When U3Fe2Ge7 (Cmmm) is calculated with r²SCAN, the μ0M is 0.24 T and the spin polarization at the Fermi level is 55 %. Experiment gives U3Fe2Ge7 (Cmmm) a net moment of 0.275 μB/atom (at 2 K, by magnetisation measurements, on a single crystal).

When Rh4CuGa3 (R-3m) is calculated with r²SCAN, the real relative permittivity (n² − k²) at 633 nm is 1.3 and the Im(ε) at 633 nm is 17.

When BaCaCdBi2 (Cmc2_1) is calculated with r2SCAN+rVV10, the mean atomic volume is 34 Å³ per atom.

When HgBeSe2 (I-42d) is calculated with r²SCAN, the ab-plane hole mass is 0.75 m_e and the hole effective mass along the c axis is 0.59 m_e.

We ran r²SCAN on Ru2ZnSn (Fm-3m) and found that its distance between the nearest ruthenium and tin atoms is 2.69 angstrom and its distance between the nearest ruthenium and zinc atoms is 2.69 angstrom.

We ran r2SCAN+rVV10 on PaP2O6F2 (P-3m1) and found that its occupation n_6d per Pa atom is 1.3, its occupied Pa 6d band center relative to the valence band maximum is -7.22 eV, its occupation n_5f per Pa atom is 1.7, its occupied Pa 5f band center relative to the valence band maximum is -2.27 eV, its occupation n_3p per P atom is 1.0 and its occupied P 3p band center relative to the valence band maximum is -8.62 eV.

When AgCo2F6 (P-1) is calculated with r2SCAN+U, the mean atomic volume is 13 Å³ per atom.

We ran r²SCAN on Ba2Pd6SbP (R-3m) and found that its C11 is 129 GPa, its C12 is 65.4 GPa, its C13 is 75.7 GPa, its C33 is 111 GPa, its C44 is 29.6 GPa and its C14 is -11.3 GPa.

When Mn(C3H6O)2(SCN)2 (P-1) is calculated with r2SCAN+rVV10, the largest local spin moment inside an integration sphere is 4.05 μB.

We ran r²SCAN on Nd2Al3Ge4 (Cmce) and found that its absorption cross section per particle volume (C_abs/V) for a small sphere immersed in water, 400 to 700 nm is 9.4 μm²/μm³ and its absorption cross section per particle volume (C_abs/V) for a small sphere immersed in water, 700 to 1350 nm is 3.1 μm²/μm³.

We ran r²SCAN on PrFeGe3 (I4mm) (remark: metallic, and in good metals electrons carry most of the heat) and found that its Pugh's ductility index (B/G) is 1.72, its longitudinal acoustic velocity is 4.60 km s⁻¹, its shear-wave speed cs is 2.63 km s⁻¹, its average sound velocity is 2.92 km s⁻¹, its Debye temperature θD is 327 K and its lower limit of lattice thermal conductivity is 0.77 W/m·K.

When Sc4AuGa3 (Pmm2) is calculated with r²SCAN, the μ0M is 0.025 T and the spin polarization at the Fermi level is 20 %.

When PrYNBr3 (C2/m) is calculated with r2SCAN+rVV10, the electron band mass is 1.50 m_e.

When Pd3Te4 (C2/m) is calculated with r²SCAN, the average Bader volume of Pd is 18.0 Å^3 and the average Bader volume of Te is 27.8 Å^3.

When Sr2PbMnCl8 (P2/m) is calculated with r2SCAN+U+rVV10, the mean Mn spin magnetic moment including the spin polarization it induces is 5 μB.

When BaPdZnGe2 (I-4m2) is calculated with r²SCAN, the ε2^inter(3 eV) is 11 and the ε2^inter(5 eV) is 7.4.

We ran r2SCAN+rVV10 on C9H6Cl3NO (P21/c) and found that its occupation n_2p per N atom is 3.2, its occupied N 2p band center relative to the valence band maximum is -5.86 eV, its occupation n_3p per Cl atom is 5.1 and its occupied Cl 3p band center relative to the valence band maximum is -2.88 eV.

We ran r2SCAN+U shifted to the HSE06 gap on Ta3W(PO4)6 (R3) and found that its refractive index perpendicular to the c axis at 589 nm is 1.77 and its n (E ∥ c, λ = 589 nm) is 1.75.

When Fr3Os2O8 (R-3m) is calculated with r²SCAN, the average Fr Bader charge is 0.92 e, the average Os Bader charge is 2.42 e and the average O Bader charge is -0.95 e.

When Pd2Sn4Sb (R-3m) is calculated with r²SCAN, the average Bader volume of Pd is 20.9 Å^3, the average Bader volume of Sn is 24.1 Å^3 and the average Bader volume of Sb is 30.5 Å^3.

We ran r2SCAN+U+rVV10 shifted to the HSE06 gap on NaNiCl4 (P-1) and found that its 589 nm refractive index along an indicatrix axis inclined at 25° to b is 2.46, its 589 nm refractive index for polarization 25° off the c-axis is 1.92 and its n(589 nm) at 37° from the a axis is 1.82.

When Mn3Co3Si2 (R3m) is calculated with r²SCAN, the μ0M is 1.04 T and the spin polarization at the Fermi level is 100 %.

When La2Pd4CuSb3 (P-4m2) is calculated with r²SCAN, the lanthanum electric field gradient (Vzz) is -0.42 ×10²¹ V/m², the (Vxx − Vyy)/Vzz at the La site is 0.12, the absolute value of eQV_zz/h at the lanthanum nucleus is 2.11 MHz, the highest La NQR frequency is 0.450 MHz, the copper electric field gradient (Vzz) is 3.33 ×10²¹ V/m² and the (Vxx − Vyy)/Vzz at the Cu site is 0.00.

When In2AsSe (R-3m) is calculated with r²SCAN, the E_f is -0.4 eV atom⁻¹.

When CrVMoO6 (P4_2nm) is calculated with r2SCAN+U, the linear pressure coefficient of Eg is -6.8 meV/GPa, the calculated volumetric deformation potential of the energy gap is 1.68 eV, the calculated rate of change of the minimum vertical gap with the natural logarithm of volume is 2.11 eV, the volume dependence of the magnetic moment, ∂ln m/∂ln V is 0.41 and the bulk modulus of elasticity is 246 GPa.

We ran r²SCAN on Ce3O3S2 (Pnma) and found that its μ0M is 0.16 T and its spin polarization at the Fermi level is 100 %.

When Ba3Te2S (P-3m1) is calculated with r2SCAN+rVV10, the bulk modulus is 36 GPa.

We ran r²SCAN on KSrCu2Cl6 (P-1) and found that its Curie point temperature is 13 K, its TMF is 18 K, its Weiss temperature θW is 18 K and its magnon band width is 32 meV.

When AcMnAsO6 (P312) is calculated with HSE, the calculated E_gap is 4.3 eV.

When Ti2Pt2Ag (P4/mbm) is calculated with r²SCAN, the CIELAB lightness L* is 78, the a* value is -2, the CIE 1976 b* coordinate is 9 and the C*ab is 9.

When Mg4Sn5 (I4/mmm) is calculated with r²SCAN, the plasma energy ħω_p is 6.59 eV, the rms electron group velocity at EF is 9.30 ×10⁵ m/s, the ρλ is 11.3 ×10⁻¹⁶ Ω m², the minimum plasma frequency is 5.99 eV, the ωp,max is 6.86 eV and the best-axis ρλ is 10.8 ×10⁻¹⁶ Ω m².

When half-Heusler ScPtSb is calculated with r²SCAN, the modulus of rigidity (G) is 60.3 GPa, the Young's modulus is 156 GPa, the negative ratio of transverse to axial strain is 0.29, the crystallographic density Dx is 9.38 g/cm³, the bulk modulus of elasticity is 124 GPa and the universal anisotropy index (5G_V/GR + KV/KR − 6) is 0.12.